formula & symmetry & system & theory & remark & result & expt. \\
\hline
Cu₃Zr₅ & P4/mmm, #123 & (001) in-plane biaxial strain of +1.5% & MS-PBEl & - & volume 18.9 Å³ per atom & - \\
Nb₂MgB₆ & P6/mmm, #191 & - & PBEsol & - & formation energy -0.64 eV per atom & - \\
ZnCd₂Mg₂Se₅ & Imm2, #44 & - & r2SCAN & - & formation energy -1.05 eV per atom & - \\
C₁₈H₁₆Cl₂N₄O₂Te₂ & P1̄, #2 & - & MGGAC & - & calculated band gap 2.00 eV & - \\
Be₃MgS₃Se & Pmm2, #25 & keeping the CdBe₃S₃Se lattice & PET-OMat-S (machine-learned potential) & - & bulk modulus 66 GPa & - \\
C₁₈H₁₂N₂O₂ & C2, #5 & - & rVV10 & - & calculated band gap 2.67 eV & - \\
beta-MoGe₂ & I4/mmm, #139 & (100) in-plane biaxial strain of +1.2% & r2SCAN & - & volume 15.3 Å³ per atom & unstrained MoGe2 (Pnma): volume = 15.65 Å³/atom (diffraction) \\
InBiTe₃ & R3m, #160 & - & LAK & - & density of states within about 0.2 eV of the Fermi level 0.528 states/eV per atom & - \\
Li₄Ge₂S₅O & Cm, #8 & - & r2SCAN & - & calculated band gap 0.95 eV & - \\
HgPtF₆ & R3̄, #148 & keeping the NiHgF₆ lattice & PBEsol & - & shear modulus (Hill average) 14.44 GPa; Young's modulus (Hill average) 40.60 GPa; elastic constant C11 97.38 GPa; elastic constant C12 63.50 GPa; elastic constant C13 63.63 GPa & - \\
Sc₅Ge₃ & P6₃/mcm, #193 & (0001) biaxial strain, ε_∥ = +3%, ε_⊥ = 0 & LDA & doubtful: the average over energy may be far from the value at the Fermi level itself, and can even change the other way & density of states within about 0.4 eV of the Fermi level 0.796 states/eV per atom & - \\
Ni₂FeTe₄ & C2/m, #12 & (100) in-plane biaxial strain of +1% & MVS & - & density of states within about 0.2 eV of the Fermi level 0.779 states/eV per atom; spin polarisation near the Fermi level -29.74 %; largest spin moment on one atom 2.511 μB & - \\